First-principles data

formula; symmetry; case; method; remark; result; experiment
MnO3Sr; Pm-3m; -; GGA-PBEsol; -; calculated Eg 0.42 eV; MnO3Sr (4H hexagonal perovskite, P63/mmc): band gap = 2.5 eV (film, UV-Vis transmission)
hexagonal CdSe; -; -2.4% (0001) biaxial strain; HSE; -; calculated Eg 1.13 eV; unstrained CdSe (α, P63mc): band gap = 1.74 eV (298 K)
As3GaIn2; P6_3mc; -1% (0001) biaxial strain; GGA-PBE; -; lattice strain perpendicular to the (0001) planes 0.459 %; -
Hf2N5Nb2Zr; I4mm; -0.8% (100) biaxial strain; GGA-PBE; -; atomic volume 11.3 Å³ per atom; -
AuO4Re; I4_1/a; -; GGA-PBEsol; -; me* 0.53 m_0; -
As4MgZn5; P-42m; -; PET-OMat-S (machine-learned potential); -; atomic volume 21.7 Å³ per atom; -
Ti2Sn3S10; C2/m; +2.25% uniaxial strain along [010], other dimensions held; PBE+D3(BJ); -; "energy difference ΔE with respect to the unstrained lattice 4.161 meV atom⁻¹; σ (uniaxial, tension positive) 2.902 GPa"; -
Ga2O5Zn2; P6_3/mmc; -; revPBE; -; me* 0.20 m_0; -
As2Ni; C2/c; -; revPBE; doubtful: the k-points may have missed a band edge, or a crossing of bands; calculated Eg 0.30 eV; As2Ni (β, rammelsbergite, marcasite type, Pnnm): band gap = 0.05 eV (ceramic, thermal gap, approximate, from data at 400-500 K, resistivity vs temperature)
GeMoSi3W; Amm2; -2.25% strain along the [010] axis, no transverse cell relaxation; LDA; doubtful; density of states within about 0.2 eV of the Fermi energy 0.118 states/eV per atom; -
alpha-P2W; -; -; GGA-PBEsol; -; "shortest bond length from P to its first coordination sphere 2.188 Å; distance from phosphorus to the furthest atom in its first coordination sphere 2.773 Å"; -
B2 RuZr; -; -; GGA-PBE; -; bulk modulus 183 GPa; -
In2Ga2N3As; P3m1; at 4 GPa; LDA; -; calculated Eg 0.00 eV; -
GaInS2; P-6m2; constrained to the InGaSe2 lattice; PET-OMAD-S+D3(BJ) (machine-learned potential); without LO-TO splitting; maximum zone-center phonon frequency (no LO-TO splitting) 310 1/cm; -
In3P2Sb; C2221; -; GGA-PBE; doubtful: it includes the strain energy of another functional's geometry; total-energy difference E − E(ordered I-4m2) -8.875 meV atom⁻¹; -
MoP; P-6m2; at p = 3 GPa; GGA-PBEsol; -; "basal-plane ρλ 12.33 10⁻¹⁶ Ω m²; c-axis resistivity–mean free path product 8.854 10⁻¹⁶ Ω m²"; -
AlInS3; P6_3/mmc; +1% strain along the [11-20] axis, no transverse cell relaxation; GGA-PBEsol; doubtful; "⟨ε∞⟩ 7.707; polarization-averaged long-wavelength refractive index 2.776"; -
CsF6RbZr; P-3m1; P-3m1-ordered, unlike-pair fraction 0%; HSE; -; calculated Eg 9.22 eV; -
NbS5SeW2; -; freestanding sheet, +1.5% uniaxial strain along the shortest lattice vector; rev-vdW-DF2; doubtful; work function Φ 5.85 eV; -
AlInN4ScY; Cm; +1.2% strain applied along the [001] axis; rSCAN; -; calculated minimum vertical band gap 2.132 eV; -
Ge2Si; Pmn2_1; -1.5% strain applied along the [001] axis; HSE; doubtful: the step to a band edge, which was taken from another method's bands, may not hold here; calculated Eg 0.83 eV; -
AgCaZn; C2/m; -0.75% (001) biaxial strain; GGA-PBEsol; -; "a-axis length 10.48 Å; unit-cell edge length b 4.518 Å; c 7.214 Å; mass per unit volume 5.619 g/cm³; mean distance to the closest neighbouring atom 2.766 Å; shortest bond length from Ca to its first coordination sphere 3.108 Å"; -
MgS6Sn5; P4mm; -; HSE06@PBE; -; calculated minimum vertical band gap 0.892 eV; -
HfO8Zr3; P-4m2; +1% strain applied along the [110] axis; GGA-PBEsol; -; "a-axis length 3.591 Å; c 10.32 Å; mass per unit volume 7.241 g/cm³; mean distance to the closest neighbouring atom 2.075 Å; shortest bond length from Zr to its first coordination sphere 2.078 Å; distance from zirconium to the furthest atom in its first coordination sphere 2.078 Å"; -